We ran r2SCAN on HfAsP (P4/nmm) and found that its lattice parameter a is 3.622 Å, its cell parameter along the c axis is 7.981 Å, its crystal density is 9.021 g/cm^3 and its average nearest-neighbor distance ⟨d_NN⟩ is 2.681 Å. We ran HSE06 on Al3As2P (Imm2) and found that its calculated electronic band gap is 2.14 eV. When cesium peroxide (Cmce) (uniaxially strained by +2.25% along [010]) is calculated with PET-MAD-S 1.6 (machine-learned potential), the volume is 26.5 Å3/atom. When unstrained CsO (Immm) is measured, the volume is 26.11 Å³/atom (diffraction). We ran PET-OMat-S (machine-learned potential) on Al2GaRuSc3Ge2 (Amm2) (remark: without LO-TO splitting) and found that its ω_max(Γ) is 351 1/cm. When ZrSe2 (R-3m) is calculated with LDA, the calculated minimum direct band gap is 1.001 eV. Experiment gives ZrSe2 (P-3m1) a smallest direct gap of 1.61 eV. We ran r2SCAN on PtNiCuAl3 (P4mm) and found that its lowest optical phonon frequency at Γ (imaginary shown as negative) is 90.29 1/cm. We ran LDA on GaInS2Te (Cc) (remark: doubtful) and found that its hole effective mass (harmonic mean over directions) is 1.772 m0. We ran LMBJ on CdBeGe2P4 (I-4) (with the lattice vectors of BeCdSi2P4) and found that its calculated minimum direct band gap is 1.908 eV.